| compound | space group | system | theory | result | expt. |
|---|---|---|---|---|---|
| PbAg2GeO4 | #23 | 8 GPa | r2SCAN | unit-cell edge length a 5.793 Å; b 5.936 Å; c-axis lattice parameter 6.416 Å; mass density 8.423 g/cm^3; mean nearest-neighbour (NN) spacing 1.984 Å; minimum first-shell coordination distance d_min of Ag 2.229 Å | - |
| VIrRhCo | #47 | 2 GPa | r2SCAN | unit-cell edge length a 3.596 Å; b 3.728 Å; c-axis lattice parameter 3.752 Å; mass density 13.37 g/cm^3; mean nearest-neighbour (NN) spacing 2.590 Å; minimum first-shell coordination distance d_min of Co 2.590 Å | - |
| V3Te2Se4 | #8 | -2% [010] uniaxial strain | r²SCAN+D3(BJ) | unit-cell edge length a 13.94 Å; b 3.330 Å; c-axis lattice parameter 8.813 Å; mass density 6.319 g/cm^3; mean nearest-neighbour (NN) spacing 2.467 Å; minimum first-shell coordination distance d_min of Te 2.550 Å | - |
| Au3Ni4Si | #123 | 9 GPa | r2SCAN | unit-cell edge length a 2.770 Å; c-axis lattice parameter 13.12 Å; mass density 14.07 g/cm^3; mean nearest-neighbour (NN) spacing 2.504 Å | - |
| ZrPd2Si3 | I4/mmm | - | r2SCAN | unit-cell edge length a 3.975 Å; c-axis lattice parameter 24.58 Å; mass density 6.640 g/cm^3; mean nearest-neighbour (NN) spacing 2.463 Å | - |
| YRh2B2C | #139 | 5 GPa | r2SCAN | unit-cell edge length a 3.740 Å; c-axis lattice parameter 10.27 Å; mass density 7.589 g/cm^3; mean nearest-neighbour (NN) spacing 1.904 Å; minimum first-shell coordination distance d_min of Rh 2.160 Å; largest Rh–ligand distance in the first coordination shell 2.160 Å | - |
| Ti4CoCu | #123 | - | PBEsol | unit-cell edge length a 2.927 Å; c-axis lattice parameter 10.02 Å; mass density 6.072 g/cm^3; mean nearest-neighbour (NN) spacing 2.610 Å; minimum first-shell coordination distance d_min of Co 2.547 Å; largest Co–ligand distance in the first coordination shell 2.547 Å | - |
| HfZr3Mo2Si4 | Amm2 | +1% biaxial strain in the (001) plane | r2SCAN | unit-cell edge length a 3.824 Å; b 9.574 Å; c-axis lattice parameter 9.409 Å; mass density 7.293 g/cm^3; mean nearest-neighbour (NN) spacing 2.564 Å; minimum first-shell coordination distance d_min of Si 2.415 Å | - |
| GeSiO4 | #43 | +1.5% [001] uniaxial strain | r2SCAN | unit-cell edge length a 4.830 Å; b 9.708 Å; c-axis lattice parameter 15.39 Å; mass density 3.031 g/cm^3; mean nearest-neighbour (NN) spacing 1.630 Å; minimum first-shell coordination distance d_min of Si 1.602 Å | - |
| Fe5Pt3 | #119 | 1.5 GPa | PBEsol | unit-cell edge length a 3.704 Å; c-axis lattice parameter 14.98 Å; mass density 13.97 g/cm^3; mean nearest-neighbour (NN) spacing 2.586 Å; minimum first-shell coordination distance d_min of Pt 2.576 Å; largest Pt–ligand distance in the first coordination shell 2.682 Å | - |
| Sc6SnGeN | F-43m | - | PBEsol | unit-cell edge length a 8.761 Å; mass density 4.693 g/cm^3; mean nearest-neighbour (NN) spacing 2.366 Å | - |
| La2SeH4 | #166 | - | PBEsol | unit-cell edge length a 4.005 Å; c-axis lattice parameter 22.28 Å; mass density 5.807 g/cm^3; mean nearest-neighbour (NN) spacing 2.447 Å | a = 4.054, c = 22.609 Å (powder, 310 K, in situ neutron diffraction) |